DFT results

At the M08-SO level, a beryllium substitutional on magnesium in tetragonal ordered Mg0.5Hg0.25Zn0.25Se (space group I-42m) (1 in 8) shows a theoretical maximum gap around the Fermi energy of 3.710 eV and a theoretical highest occupied to lowest unoccupied eigenvalue gap of 3.710 eV.

According to r2SCAN, a silicon substitutional on antimony (next to 1 Al, 1 Ga and 2 In) in monoclinic InGaAlSb3 (space group Cm) (1 in 18) has a theoretical maximum gap around the Fermi energy of 0.744 eV and a theoretical highest occupied to lowest unoccupied eigenvalue gap of 0.000 eV.

According to r2SCAN, Ag substituting for Ge in alpha-GeTe (space group R3m) (1 in 16) has a theoretical maximum gap around the Fermi energy of 0.579 eV and a theoretical highest occupied to lowest unoccupied eigenvalue gap of 0.000 eV. As measured, undoped GeTe (R3m) has an optical gap of 0.8 eV (crystalline, approximate absorption edge, probably Burstein-shifted above the true gap).

At the DSH level, a sulfur substitutional on selenium (10-fold site) in monoclinic Sr2Bi2O2Se3 (space group C2/m) (1 in 9) shows a theoretical maximum gap around the Fermi energy of 1.911 eV and a theoretical highest occupied to lowest unoccupied eigenvalue gap of 1.911 eV.

At the LAK level, rhombohedral LiGaMn2O6 (space group R3) shows a theoretical maximum gap around the Fermi energy of 1.357 eV and a theoretical highest occupied to lowest unoccupied eigenvalue gap of 1.357 eV.

According to HSE06, an yttrium substitutional on scandium in monoclinic ScIn3S6 (space group P21/m) (1 in 4) has a theoretical maximum gap around the Fermi energy of 2.050 eV and a theoretical highest occupied to lowest unoccupied eigenvalue gap of 2.050 eV.

According to HSE06, the neutral platinum self-interstitial in tetragonal Cs2PtH4 (space group P42/mnm) (28-atom cell) has a theoretical maximum gap around the Fermi energy of 3.049 eV and a theoretical highest occupied to lowest unoccupied eigenvalue gap of 3.049 eV.

According to r²SCAN+D3(BJ)-ATM, triclinic scandium(III) telluride (space group P-1) has a theoretical maximum gap around the Fermi energy of 0.402 eV and a theoretical highest occupied to lowest unoccupied eigenvalue gap of 0.402 eV.

At the r²SCAN+rVV10 level, a neutral niobium vacancy in trigonal NbCoTe2 (space group P3m1) (36-atom cell) (remark: doubtful: the moment doesn't fit the electron count, so bands are partly filled on this k-mesh) shows a theoretical maximum gap around the Fermi energy of 0.424 eV and a theoretical highest occupied to lowest unoccupied eigenvalue gap of 0.000 eV.

According to MS0, a selenium substitutional on sulfur in tetragonal ordered Cs1.5Rb0.5S (space group P-4m2) (1 in 16) has a theoretical maximum gap around the Fermi energy of 2.441 eV and a theoretical highest occupied to lowest unoccupied eigenvalue gap of 2.441 eV.

According to SOGGA, tetragonal ordered CdS0.25Se0.25Te0.5 (space group I-42m) has a theoretical maximum gap around the Fermi energy of 0.475 eV and a theoretical highest occupied to lowest unoccupied eigenvalue gap of 0.475 eV.

At the PBEsol0 level, trigonal Sc3In2GaN6 (space group P-3m1) shows a theoretical maximum gap around the Fermi energy of 2.322 eV and a theoretical highest occupied to lowest unoccupied eigenvalue gap of 2.322 eV.

At the GW (G0W0 from r²SCAN) level, monoclinic BaYF5 (space group C2/c) shows a theoretical maximum gap around the Fermi energy of 10.91 eV and a theoretical highest occupied to lowest unoccupied eigenvalue gap of 10.91 eV.

According to HSE06, N substituting for Si in Ba3SiO (space group Imma) (1 in 6) has a theoretical maximum gap around the Fermi energy of 0.699 eV and a theoretical highest occupied to lowest unoccupied eigenvalue gap of 0.000 eV. In the lab, undoped Ba3SiO (orthorhombic inverse perovskite, Pnma) shows a band gap of 0.62 eV (ceramic, 300 K, diffuse reflectance).

At the r²SCAN+rVV10 level, monoclinic FePSe (space group P21/c) shows a theoretical maximum gap around the Fermi energy of 0.288 eV and a theoretical highest occupied to lowest unoccupied eigenvalue gap of 0.288 eV.

At the HSE06 level, neutral interstitial fluorine in monoclinic VTaO4 (space group C2/m) (36-atom cell) shows a theoretical maximum gap around the Fermi energy of 2.257 eV, a theoretical highest occupied to lowest unoccupied eigenvalue gap of 2.257 eV, a net spin magnetic moment per cell of 11 Bohr magnetons and a largest single-site spin moment (m_max) of 1.616 Bohr magnetons.

At the MS1 level, a neutral cadmium-on-lead antisite defect (site 3 of 3) in triclinic Pb3CdSn2Se6 (space group P1) (24-atom cell) shows a theoretical maximum gap around the Fermi energy of 0.624 eV and a theoretical highest occupied to lowest unoccupied eigenvalue gap of 0.624 eV.

According to LDA, a neutral S interstitial in Mg3Zn5S8 (space group P3m1) (48-atom cell) has a theoretical maximum gap around the Fermi energy of 1.241 eV and a theoretical highest occupied to lowest unoccupied eigenvalue gap of 1.241 eV.

According to GW (G0W0 from PBE), a neutral germanium-on-silicon antisite defect (site 2 of 5) in orthorhombic ordered Ge0.125Si0.875 (space group Pmma) (32-atom cell) has a theoretical maximum gap around the Fermi energy of 0.924 eV and a theoretical highest occupied to lowest unoccupied eigenvalue gap of 0.924 eV.

At the MS0 level, InAlGa6Sb8 (space group Pm) (close pair) shows a theoretical maximum gap around the Fermi energy of 0.233 eV and a theoretical highest occupied to lowest unoccupied eigenvalue gap of 0.233 eV.

According to BLYP, tetragonal YScIn2N4 (space group P4mm) has a theoretical maximum gap around the Fermi energy of 0.694 eV and a theoretical highest occupied to lowest unoccupied eigenvalue gap of 0.694 eV.

At the DD-r²SCANH level, monoclinic LiFeAs2O7 (space group C2) shows a theoretical maximum gap around the Fermi energy of 4.599 eV, a theoretical highest occupied to lowest unoccupied eigenvalue gap of 4.599 eV and a largest single-site spin moment (m_max) of 4.311 Bohr magnetons. Experiment gives it an ordered moment of 4.28 μB (for Fe, incommensurate spiral structure, neutron powder diffraction).

According to HSE06, cubic K2LiAlH6 (space group Fm-3m) has a theoretical maximum gap around the Fermi energy of 3.528 eV and a theoretical highest occupied to lowest unoccupied eigenvalue gap of 3.528 eV.

At the PBE0-1/3+SOC level, a neutral tellurium vacancy in orthorhombic AuAsTe (space group Pca21) (24-atom cell) shows a theoretical maximum gap around the Fermi energy of 0.894 eV and a theoretical highest occupied to lowest unoccupied eigenvalue gap of 0.894 eV.

At the PBEsol level, a neutral mercury-on-tellurium antisite defect in tetragonal KNaHgTe2 (space group I-4m2) (25-atom cell) shows a theoretical maximum gap around the Fermi energy of 0.475 eV and a theoretical highest occupied to lowest unoccupied eigenvalue gap of 0.475 eV.

At the rSCAN level, a sodium substitutional on gallium in rhombohedral gallium(II) sulfide (space group R-3m) (1 in 14) shows a theoretical maximum gap around the Fermi energy of 1.123 eV and a theoretical highest occupied to lowest unoccupied eigenvalue gap of 1.123 eV. Measurements on GaS (3-layer polytype, R-3m) find a band gap of 2.55 eV (film, room-temperature photoluminescence).

At the PBE0 level, a chlorine substitutional on fluorine (site 2 of 6) in triclinic Ag3SbF12 (space group P-1) (1 in 24) shows a theoretical maximum gap around the Fermi energy of 2.120 eV and a theoretical highest occupied to lowest unoccupied eigenvalue gap of 0.740 eV.

According to CAM-B3LYP, a nitrogen substitutional on sulfur (next to 3 Hf) in trigonal HfSn2S2Se4 (space group P3m1) (1 in 8) (remark: doubtful: a missing or small moment may come from starting with too little spin, or none) has a theoretical maximum gap around the Fermi energy of 1.633 eV, a net spin magnetic moment per cell of 0.000 Bohr magnetons and a largest single-site spin moment (m_max) of 0.000 Bohr magnetons.

At the HSE06 level, a tin substitutional on aluminum (next to 2 As and 2 Sb) in orthorhombic ordered Ga0.25Al0.75As0.75Sb0.25 (space group Amm2) (1 in 12) shows a theoretical maximum gap around the Fermi energy of 0.809 eV and a theoretical highest occupied to lowest unoccupied eigenvalue gap of 0.000 eV.

According to r²SCAN0, a palladium substitutional on germanium in alpha-quartz germania (1 in 9) has a theoretical maximum gap around the Fermi energy of 3.374 eV, a theoretical highest occupied to lowest unoccupied eigenvalue gap of 3.374 eV, a net spin magnetic moment per cell of 2 Bohr magnetons and a largest single-site spin moment (m_max) of 0.802 Bohr magnetons. As measured, undoped GeO2 (hexagonal, quartz type, P3121) has a band gap of 6.6 eV.

According to HSE06, monoclinic MgCu2SiSTe3 (space group Cm) has a theoretical maximum gap around the Fermi energy of 1.785 eV and a theoretical highest occupied to lowest unoccupied eigenvalue gap of 1.785 eV.

According to HISS+SOC, monoclinic ordered GeS0.25Te0.75 (space group Cm) has a theoretical maximum gap around the Fermi energy of 0.428 eV and a theoretical highest occupied to lowest unoccupied eigenvalue gap of 0.428 eV.